First-principles data

According to PET-MAD-S 1.6 (machine-learned potential), Sc2In2AlGaN6 [Pm] ((010) plane strained biaxially by +1%) has an energy relative to the unstrained cell of 3.216 meV/atom and a mean in-plane stress, positive in tension of 4.585 GPa.
At the Tersoff (force field) level, SiGe [P-6m2] ((10-10) plane strained biaxially by -0.5%) (remark: without LO-TO splitting) shows a highest zone-center phonon of 509 cm-1. Experimentally, Si0.5Ge0.5 (diamond-type random alloy, Fd-3m) has a highest zone-centre phonon of 490 cm⁻¹ (film, 300 K, Raman scattering).
According to PBE+D3(BJ), MgZnCl4 [C2/m] has a volume of 21.8 Å³/atom.
According to GW (G0W0@PBE), MgZnO2 [P3m1] (-0.8% uniaxial strain along [0001]) has a calculated smallest direct gap of 3.432 eV. Experiment gives MgZnO2 (alloy, P63mc) a band gap of 4.5 eV (film).
According to PET-MAD-S 1.6 (machine-learned potential), NaGeNO [Pca2_1] has a volume of 12.9 Å³/atom.
At the PET-OMat-S (machine-learned potential) level, C2Ge5Si5 [P3m1] (remark: without LO-TO splitting) shows a highest zone-center phonon of 812 cm-1.
At the PBE+D3(BJ) level, Hf2ZrSe4Te2 [C2/m] ((100) plane strained biaxially by +3.6%) shows an energy relative to the unstrained cell of 14.00 meV/atom and a mean in-plane stress, positive in tension of 2.268 GPa.
At the vdW-DF-cx level, CsRbFCl [P4mm] (+0.5% [110] uniaxial strain) shows an energy relative to the unstrained cell of 0.098 meV/atom and a uniaxial stress, positive in tension of 0.190 GPa.